First-principles data

Q: What does r2SCAN give for ScAuSi [Pnma, no. 62]?
A: The volume per atom is 17.4 Å^3/atom.
Experimentally, ScAuSi (P-6m2) has a volume of 17.42 Å³/atom (diffraction).

Task: estimate the r²SCAN+rVV10 result for RbPb2InCl8 [P2/m].
Answer: volume per atom 30.7 Å^3/atom

Q: What does r2SCAN give for Ta4FePt [P4/mcc, no. 124]?
A: The volume per atom is 16.6 Å^3/atom.

Task: estimate the r2SCAN result for Ba2RuRhGa6 [Immm].
Answer: volume per atom 22.4 Å^3/atom

Task: estimate the r2SCAN result for La4Ag3Au [Pm, no. 6].
Answer: volume per atom 28.4 Å^3/atom

Q: What does r²SCAN+rVV10 give for Tl2PbSn [P4mm]?
A: The volume per atom is 29.2 Å^3/atom.

Q: What does r²SCAN+rVV10 give for K2Ba2O3 [C2/m, no. 12]?
A: The volume per atom is 23.8 Å^3/atom.

Task: estimate the r2SCAN result for Mo2CoPt8 [C2/m, no. 12].
Answer: volume per atom 15.0 Å^3/atom